Computed values

When AgSrAsO4 in P21, no. 4 is calculated with HSE, the computed Eg^dir is 3.67 eV and the density is 5.32 g/cm^3.
We ran HSE on Tb(SeO3)F in P21/m (remark: 4f levels left out) and found that its computed Eg^dir is 5.71 eV.
When GaZnAsS in R3m, no. 160 is calculated with HSE, the computed Eg^dir is 1.98 eV.
We ran HSE on V2O5 in Pnma, no. 62 and found that its computed Eg^dir is 3.73 eV. Experiment gives V2O5 (Pmmn) a smallest direct gap of 2.3 eV (powder, diffuse reflectance).
We ran r²SCAN on VHfO4 in P2/c, no. 13 and found that its computed Eg^dir is 0.80 eV.
When BaCuScS3 in Cmcm is calculated with HSE, the computed Eg^dir is 1.99 eV and the computed SOC-corrected band gap is 1.74 eV. As measured, it has an optical gap of 2.06 eV (at an unstated temperature, by diffuse reflectance, on a powder) and a band gap of 2.06 eV (powder, diffuse reflection spectroscopy).
We ran HSE on cubic antiperovskite Na3OCl and found that its computed Eg^dir is 3.63 eV.
When Ag2IF·H2O in P21, no. 4 is calculated with HSE, the computed Eg^dir is 2.26 eV.
We ran HSE on CoGa2O4 in Fd-3m and found that its computed Eg^dir is 3.74 eV and its computed SOC-corrected band gap is 3.57 eV. When it is measured, the optical gap is 3.55 eV (spinel, single crystal, pseudo-direct, optical absorption).
When GaP is calculated with HSE, the computed Eg^dir is 2.78 eV. Experiment gives it a smallest direct gap of 2.89 eV (zincblende, 0 K).
When CaKI3 in Cmcm, no. 63 is calculated with HSE, the computed Eg^dir is 4.80 eV, the density is 3.69 g/cm^3 and the E_compound − E_competing phases is 9 meV per atom. Experiment gives it a density of 3.81 g/cm³.
We ran HSE06+D3 on Te2O5 in P21, no. 4 and found that its computed Eg^dir is 3.68 eV, its computed SOC-corrected band gap is 3.40 eV, its density is 5.85 g/cm^3 and its E_compound − E_competing phases is 1 meV per atom. In the lab, it shows a density of 5.69 g/cm³.
When Bi2BaO4 in C2/m, no. 12 is calculated with HSE, the computed Eg^dir is 3.92 eV.
When Zr3Ba4O10 in I4/mmm, no. 139 is calculated with HSE, the computed Eg^dir is 4.89 eV and the computed SOC-corrected band gap is 4.68 eV.
We ran HSE on LiLaC2N4 in P21/m, no. 11 and found that its computed Eg^dir is 4.40 eV and its computed SOC-corrected band gap is 4.28 eV.
When ZrSrSi2O7 in P21/c, no. 14 is calculated with r²SCAN, the computed Eg^dir is 5.54 eV.